Q: What does HSE give for cadmium silicon phosphide in I-42d, no. 122?
A: The computed band gap E$_{g}$ is 2.01 eV.
As measured, CdSiP2 (I-42d) has a band gap of 2.2 eV.

Task: estimate the r2SCAN+rVV10 result for Ge$_{5}$TeSe$_{4}$ in Cm, no. 8.
Answer: theoretical density 5.60 g/cm^3, energy relative to competing phases 57 meV per atom and E$_{coh}$ 3.51 eV/atom